Calculated properties

Q: What does rev-vdW-DF2 give for ordered GeS0.25Se0.25Te0.5 (space group #6) (under 4.5 GPa pressure) (remark: doubtful)?
A: The lattice constant a is 4.237 Å, the lattice constant b is 3.919 Å and the longest distance from Te to its first shell of neighbours is 2.801 Å.

Q: What does rev-vdW-DF2 give for scacchite (MnCl2) (space group R-3m) (remark: not the ground state)?
A: The volume is 22 Å³/atom.

Q: What does DFT-r2SCAN give for ordered Mg0.5Zn0.5Cu3 (space group #123) (ε_biax = -1.6% in the (110) plane)?
A: The lattice constant a is 3.680 Å, the lattice constant c is 7.217 Å, the density is 8.007 g/cm³, the mean distance to the nearest neighbour is 2.545 Å, the shortest distance from Cu to its first shell of neighbours is 2.538 Å and the longest distance from Cu to its first shell of neighbours is 2.639 Å.

Task: estimate the PET-OMat-S (machine-learned potential) result for SnPdNiAu (space group #156) (ε_biax = -3% in the (11-20) plane).
Answer: volume 18 Å³/atom

Q: What does DFT-PBEsol give for ordered Mg0.75Zn0.25O (space group #166)?
A: The shear modulus (Hill average) is 102.0 GPa, the Young's modulus (Hill average) is 253.7 GPa, the elastic constant C11 is 321.7 GPa, the elastic constant C12 is 93.32 GPa and the elastic constant C13 is 80.40 GPa.

Q: What does PBE+U give for CsFeSe2O8 (space group P321)?
A: The volume is 19 Å³/atom.

Task: estimate the DFT-r2SCAN result for an atomically thin sheet of Si3H (-1% in-plane biaxial strain).
Answer: electron affinity 3.6 eV

Q: What does PW91 give for ordered Sn0.25Si0.75O2 (space group #10)?
A: The hole mass (harmonic mean over directions) is 1.380 m_e.

In experiments on unstrained SnAu5 (ζ', hcp, R32), the density is 17.08 g/cm³. In experiments on unstrained SnAu5 (R32), a = 5.092, c = 14.333 Å (diffraction).
Q: What does DFT-PBE give for zeta′-SnAu5 (ε_biax = -0.75% in the (0001) plane)?
A: The lattice constant a is 5.124 Å, the lattice constant c is 14.87 Å, the density is 16.26 g/cm³, the mean distance to the nearest neighbour is 2.935 Å, the shortest distance from Sn to its first shell of neighbours is 2.959 Å and the longest distance from Sn to its first shell of neighbours is 3.018 Å.

Q: What does DFT-PBE give for Ni8CoFe2Mn (space group #12) (+2% [100] uniaxial strain)?
A: The calculated band gap is 0.0 eV.

Q: What does DFT-PBEsol give for HfCd2 (space group P63/mmc) (-2% biaxial strain in the (0001) plane)?
A: The lattice constant a is 5.482 Å, the lattice constant c is 9.057 Å, the density is 11.36 g/cm³, the mean distance to the nearest neighbour is 2.867 Å, the shortest distance from Cd to its first shell of neighbours is 2.661 Å and the longest distance from Cd to its first shell of neighbours is 3.238 Å.

Q: What does PET-OMAD-S (machine-learned potential) give for NbTi2ZrSi8 (space group #6) (+2% [100] uniaxial strain)?
A: The volume is 15 Å³/atom.

Q: What does MACE-MPA-0 (machine-learned potential) give for cubic NbBaO3?
A: The bulk modulus is 156 GPa.

Task: estimate the PET-MAD-S 1.6 (machine-learned potential) result for ordered Sc0.6In0.4N (space group #139) (ε_biax = +0.5% in the (001) plane) (remark: without LO-TO splitting).
Answer: highest zone-center phonon frequency 626 cm-1

Q: What does SevenNet-l3i5 (machine-learned potential) give for ordered Mg0.5Zn0.5O (space group #31)?
A: The volume is 12 Å³/atom.

Q: What does MACE-MPA-0 (machine-learned potential) give for Ga2InAs2Sb (space group #156)?
A: The lowest optical phonon at the zone centre (negative if imaginary) is 41.54 cm⁻¹.